- trigonal PbSiGe₂ (space group P3m1): DFT-PBE calculated density 5.840 g/cc, ⟨dNN⟩ 2.520 Å, lattice parameter a 4.203 Å, lattice parameter c 7.073 Å, mean distance d_avg of the 4 nearest atoms from the Pb site 2.704 Å
- orthorhombic NbMoV₂O₈ (space group Pmmm): DFT-PBE calculated density 5.269 g/cc, ⟨dNN⟩ 1.978 Å, lattice parameter a 2.931 Å, cell length b 6.672 Å, lattice parameter c 6.747 Å, mean distance d_avg of the 6 nearest atoms from the Mo site 2.006 Å
- trigonal ZrTi₂W₃N₆ (space group P3m1): DFT-r2SCAN calculated density 11.05 g/cc, ⟨dNN⟩ 2.169 Å, lattice parameter a 2.896 Å, lattice parameter c 17.02 Å, mean distance d_avg of the 6 nearest atoms from the Zr site 2.315 Å
- rhombohedral silver bismuth sulfide (space group R3̄m): DFT-PBE calculated density 7.005 g/cc, ⟨dNN⟩ 2.812 Å, lattice parameter a 4.049 Å, lattice parameter c 19.09 Å, mean distance d_avg of the 6 nearest atoms from the S site 2.828 Å [experiment: a = 4.07, c = 19.06 Å (β, matildite); AgBiS2 (phase not stated): density 7.02 g/cm³ (300 K, X-ray density)]
- cubic Ba₂TiSnO₆ (space group Fm3̄m): DFT-PBE calculated density 6.468 g/cc, ⟨dNN⟩ 2.187 Å, lattice parameter a 8.202 Å, mean distance d_avg of the 3 nearest atoms from the Ba site 2.900 Å
- Sc4YAlN6 (space group C2/m): DFT-PBE calculated density 4.520 g/cc, ⟨dNN⟩ 2.216 Å, lattice parameter a 16.62 Å, cell length b 3.196 Å, lattice parameter c 5.558 Å, β angle of the conventional unit cell 109.1 degrees
- rhombohedral As₂FeAlS₆ (space group R3m): DFT-PBEsol calculated density 3.397 g/cc, ⟨dNN⟩ 2.273 Å, lattice parameter a 6.468 Å, lattice parameter c 17.21 Å, avg. 1NN shell distance (S site) 2.329 Å
- Cs2LuTa2O8 (space group P4/mmm): DFT-PBE calculated density 6.707 g/cc, ⟨dNN⟩ 2.296 Å, lattice parameter a 3.885 Å, lattice parameter c 15.27 Å, mean distance d_avg of the 12 nearest atoms from the Lu site 2.645 Å
- MnIn2O4 (space group Fd-3m): DFT-PBEsol calculated density 6.324 g/cc, ⟨dNN⟩ 2.100 Å, lattice parameter a 9.013 Å, mean distance d_avg of the 6 nearest atoms from the In site 2.191 Å [experiment: a = 9.007 Å (powder)]
- AlBiSc2O6 (space group R32): DFT-PBE calculated density 5.564 g/cc, ⟨dNN⟩ 1.970 Å, lattice parameter a 5.493 Å, lattice parameter c 14.45 Å, mean distance d_avg of the 3 nearest atoms from the Al site 1.788 Å
- hexagonal Be₃InPAs₂ (space group P6̄m2): DFT-PBE calculated density 4.412 g/cc, ⟨dNN⟩ 2.310 Å, lattice parameter a 3.663 Å, lattice parameter c 10.45 Å, avg. 1NN shell distance (Be site) 2.223 Å
- monoclinic Pb₃Sb (space group Pm): DFT-PBEsol calculated density 10.47 g/cc, ⟨dNN⟩ 3.270 Å, lattice parameter a 3.299 Å, cell length b 5.722 Å, lattice parameter c 6.246 Å, β angle of the conventional unit cell 90.61 degrees
- zinc-blende InSb (space group F-43m): DFT-r2SCAN calculated density 5.572 g/cc, ⟨dNN⟩ 2.840 Å, lattice parameter a 6.558 Å, min. NN distance for In 2.840 Å [experiment: density 5.78 g/cm³ (cubic), a = 6.479 Å (sphalerite, 298 K)]
- rhombohedral KInS₂ (space group R3̄m): DFT-r2SCAN calculated density 3.771 g/cc, ⟨dNN⟩ 2.789 Å, lattice parameter a 3.901 Å, lattice parameter c 21.86 Å, mean distance d_avg of the 6 nearest atoms from the K site 3.159 Å [experiment: a = 3.875, c = 21.794 Å (α-NaFeO2 type, 298 K)]
- cubic HfNbFe₄ (space group F4̄3m): DFT-PBE calculated density 10.04 g/cc, ⟨dNN⟩ 2.574 Å, lattice parameter a 6.891 Å, mean distance d_avg of the 16 nearest atoms from the Hf site 2.889 Å
- hexagonal Cr₆CoCu (space group P6̄m2): DFT-PBE calculated density 7.778 g/cc, ⟨dNN⟩ 2.478 Å, lattice parameter a 5.108 Å, lattice parameter c 4.104 Å, mean distance d_avg of the 12 nearest atoms from the Cr site 2.535 Å